First-principles data

[PBE] rock salt OZn(001) surface, film thickness 8.5 Å: CBM depth below vacuum = 4.34 eV; vs experimental value: OZn (P63mc): electron affinity = 4.17 eV
[PBEsol] Al2GaSb3(11-20) surface (space group P3m1), film thickness 4.3 Å: CBM depth below vacuum = 3.78 eV
[HSE06@PBE] SeTeW (space group P6_3mc), two-dimensional crystal, 3 monolayers (remark: doubtful: the step to a band edge, which was taken from another method's bands, may not hold here): CBM depth below vacuum = 4.72 eV
[LDA+SOC] 3R-S2W (space group R3m), two-dimensional crystal, 3 monolayers (remark: doubtful): CBM depth below vacuum = 4.25 eV
[HSE06@PBE] RbC2N3 (space group Pbcm), (100) surface, 8.6 Å film: CBM depth below vacuum = 1.36 eV
[HSE06@PBE] Bi2O2Se (space group I4/mmm), (101) surface, 11.1 Å film: CBM depth below vacuum = 2.99 eV
[optB88-vdW] MoS6W2 (space group Cm), two-dimensional crystal, 1-layer: CBM depth below vacuum = 4.12 eV
[LDA] LaOF (space group F-43m), (110) surface, 10.2 Å film: CBM depth below vacuum = 1.15 eV
[HSE06@PBE] 2H-Te2W, two-dimensional crystal, 1-layer: CBM depth below vacuum = 3.17 eV
[WC] ordered In0.5Ga0.5S(100) surface (space group Pmn2_1), film thickness 3.8 Å: CBM depth below vacuum = 4.35 eV
[optB88-vdW] In4GaP5 (space group Imm2), (100) surface, 4.1 Å film: CBM depth below vacuum = 3.62 eV
[PBEsol] InO3Sc(0001) surface (space group R-3), film thickness 19.4 Å: CBM depth below vacuum = 3.38 eV
[PBE+D3(BJ)] GeN4Si2(010) surface (space group P2_1/m), film thickness 5.9 Å: CBM depth below vacuum = 4.57 eV
[r2SCAN+D3(BJ)] nantokite (ClCu), (110) surface, film thickness 9.4 Å: CBM depth below vacuum = 3.89 eV
[PBE] CGeSi2(110) surface (space group Pmc2_1), film thickness 15.1 Å: CBM depth below vacuum = 4.24 eV
[LDA] alpha-GeSe (space group Pnma), two-dimensional crystal, 3 monolayers: CBM depth below vacuum = 3.85 eV; vs experimental value: GeSe (Pnma): electron affinity = 4.27 eV (ionisation energy less the band gap)
[PBEsol+D3(BJ)] As2Ga3N(100) surface (space group Imm2), film thickness 7.6 Å: CBM depth below vacuum = 4.08 eV
[PBE] α-PbO2-type GeO2(100) surface (space group Pbcn), film thickness 4.4 Å: CBM depth below vacuum = 5.91 eV
[HSE06] PbTe(110) surface (space group Fm-3m), film thickness 13.5 Å: CBM depth below vacuum = 3.79 eV; vs experimental value: PbTe (Fm-3m): electron affinity = 4.6 eV
[PBE] Ag2GeS3(010) surface (space group Cmc2_1), film thickness 10.6 Å: CBM depth below vacuum = 4.69 eV
[PBEsol] NaLaCd4P4 (space group P2/m), (100) surface, 21.0 Å film: CBM depth below vacuum = 3.47 eV
[PBE] Cd3S2Se2Zn(010) surface (space group Cm), film thickness 10.4 Å: CBM depth below vacuum = 4.33 eV
[PBE] orthorhombic perovskite O3SrZr(001) surface (space group Pnma), film thickness 8.6 Å: CBM depth below vacuum = 1.90 eV
[HSE06@PBE] K2NaCl3 (space group P-3m1), (11-20) surface, 4.3 Å film: CBM depth below vacuum = 1.39 eV